vdW-DF gives an Al dopant on a Ge site (site 6 of 7) in Ge7C (Cm) (3.57% Al) a mean density of states in a window of roughly ±0.4 eV centred on E_F of 0.143 states/eV per atom.
r2SCAN+D4 predicts that Au (gold) has a mean density of states in a window of roughly ±0.2 eV centred on E_F of 0.264 states/eV per atom and a ⟨v_F⟩ of 14.37 10⁵ m/s.
HSEsol predicts that ordered GaAlSi0.25Ge0.75O5 (P1) (remark: doubtful: it includes the strain energy of another functional's geometry) has a mixing energy relative to GaAlGeO5 and GaAlSiO5 in the Pc structure of 0.456 meV atom⁻¹.
LDA gives a (001)-oriented Sc2GaN3 surface (I4/mmm) (13.2 Å film) an electron affinity χ of 3.70 eV.
PET-OMat-S (machine-learned potential) gives chalcopyrite MgSnAs2 (I-42d) a V/N of 28.6 Å3/atom.
GGA-PBEsol predicts that a neutral vacancy on the N sublattice (site 2 of 6) in In5GaN6 (P3m1) (36-atom cell) has an average outward displacement of the defect's nearest neighbors of -0.084 Å and a maximum host-atom displacement of 0.100 Å.
PET-OMat-S (machine-learned potential) gives LaAc3 (Pm-3m) a V/N of 43.0 Å3/atom.
Tersoff (force field) gives Si (C2/m) a V/N of 21.1 Å3/atom. Experimentally, Si (Fd-3m) has a volume of 20.02 Å³/atom (diffraction).
rev-vdW-DF2 gives a sheet of H2FeO2 (P-3m1) (2 layers) a thickness excluding van der Waals radii of 8.838 Å and a mean spacing of neighbouring layers of 4.686 Å.
GGA-PBEsol predicts that a neutral Sc vacancy (site 1 of 2) in ScInN2 (C2/m) (24-atom cell) (remark: doubtful: the moment doesn't fit the electron count, so bands are partly filled on this k-mesh) has a total magnetic moment per cell of 1.609 μ_B and a largest on-site spin moment of 0.159 μ_B.
GGA-PBE predicts that TaWC2 (C2/m) has a mean density of states in a window of roughly ±0.2 eV centred on E_F of 0.336 states/eV per atom.
PET-OMAD-S (machine-learned potential) predicts that a Cd dopant on a Ga site in ordered Mo3Ga0.5Al0.5 (Pm-3) (1 in 4) has an energy of substitution of 2.08 eV.
GGA-PBEsol predicts that a (0001)-oriented corundum-type gallium oxide surface (11.2 Å film) has an electron affinity χ of 4.09 eV. As measured, Ga2O3 (C2/m) has an electron affinity of 4 eV.
MACE-MPA-0 (machine-learned potential) predicts that ordered YTa0.5Nb0.5O4 (P2) has a Debye temperature Θ_D from the average sound velocity of 445.3 K.
PET-OMat-S (machine-learned potential) predicts that a (11-20)-oriented BaHfN2 surface (R3m) (5.5 Å film) has a surface energy of 0.78 J/m².
revPBE predicts that a (11-20)-oriented MgCu3 surface (R-3m) (4.1 Å film) has a work function of 3.17 eV.